Simulation summary

Formula  Space group  Case  expt.  Functional  Remark  Result
LuInGa2O6  R3  -  -  MACE-MPA-0 (machine-learned potential)  without LO-TO splitting  ω_max(Γ) 620 cm-1
FeCoPtNi  P2/m  -  -  SevenNet-0 (machine-learned potential)  -  ΔE_f -0.04 eV per atom
Al8C4S3O  R3m  -  -  HSE06@PBE  -  calculated direct band gap 1.283 eV
δ-AuSn  -  -  formation enthalpy = -30.45 kJ/mol, or -0.1578 eV/atom (Δ, 273 K)  GGA-PBEsol  -  ΔE_f -0.21 eV per atom
Mg2Nb  Fddd  -  -  PET-OMat-S (machine-learned potential)  -  ΔE_f 0.45 eV per atom
Sc2Nb2CN3  R-3m  -3% biaxial strain in the (0001) plane  -  GGA-PBEsol  -  a-axis lattice constant 3.058 Å; lattice constant c 31.49 Å; mass density 6.443 g/cm3; ⟨d_NN⟩ 2.178 Å; minimum first-shell distance around Nb 2.152 Å; longest center-to-vertex distance in the Nb coordination polyhedron 2.172 Å
PtNiGeSi  Pmc21  +1% biaxial strain in the (001) plane  -  GGA-PBEsol  -  calculated energy gap 0.00 eV
ordered Cs₀.₅Rb₁.₅Se₃  Cm  (001) in-plane biaxial strain of -1.5%  -  GGA-PBEsol  -  elastic strain energy 1.674 meV atom⁻¹; half-trace of the in-plane stress tensor (compression negative) -0.525 GPa
hexagonal Pd₂Si  -  under 7.5 GPa pressure  -  r²SCAN  -  frequency of the lowest Γ-point optical mode (negative values denote imaginary frequencies) 51.02 cm-1
alpha-cristobalite SiO₂  P4₁2₁2  -  volume = 14.35 Å³/atom (diffraction)  rigid-ion Morse (force field)  -  mean atomic volume 13.3 Å³/atom
ReNa₂Cl₆  R3̄  with the lattice vectors of ReAg₂Cl₆  -  HSE06@PBE  -  net spin moment 0.33 μB per atom
TiGeO₄  P4̄2₁m  (001) in-plane biaxial strain of -0.75%  -  CHGNet 0.3.0+D3(BJ) (machine-learned potential)  -  mean atomic volume 10.0 Å³/atom
Nb₂Si  P3̄m1  -  -  GGA-PBEsol  -  calculated energy gap 0.00 eV
CdZn₅S₃Se₃  P3m1  -  -  optB88-vdW  -  directionally averaged hole effective mass (harmonic mean) 0.301 m_0
FeNi₃B₂  Fmm2  +3% uniaxial deformation along [010], cell otherwise fixed  -  GGA-PBEsol  not the ground state  DOS within ~0.2 eV of E_F 0.813 states/eV per atom; spin polarisation in the vicinity of the Fermi level -30.35 %; maximum site-projected spin moment 1.902 μB; elastic strain energy 9.435 meV atom⁻¹; uniaxial tensile stress (negative in compression) 11.34 GPa
Hg₆ZnSeTe₆  R3m  (0001) in-plane biaxial strain of -1%  -  GGA-PBE  -  (0001) out-of-plane strain 0.734 %